Q: What does PBEsol give for MgEr in Pm-3m?
A: The unit-cell parameter a is 3.798 angstrom, the volumetric mass density is 5.806 g/cm³ and the mean nearest-neighbour (NN) spacing is 3.289 angstrom.
As measured, MgEr (Pm-3m) has a = 3.737 Å (powder, diffraction).

Task: estimate the PBEsol result for MoGeSi in I4mm (-3% biaxial strain in the (001) plane).
Answer: unit-cell parameter a 3.148 angstrom, lattice constant c 8.135 angstrom, volumetric mass density 8.100 g/cm³, mean nearest-neighbour (NN) spacing 2.584 angstrom, shortest Si–neighbor distance in the first coordination shell 2.567 angstrom and distance from Si to its farthest first-shell neighbor 2.789 angstrom